Computed values

Experiment gives O3SnTi (R-3) a bulk modulus of 23 GPa (synchrotron powder diffraction in a diamond anvil cell to 19 GPa).
Q: What does DFT (r2SCAN) give for tetragonal perovskite O3SnTi?
A: The compression modulus is 75 GPa.

Task: estimate the DFT (r2SCAN) result for AlBe4Cu3Ni5Zn (space group No. 99).
Answer: ΔHf -0.34 eV per atom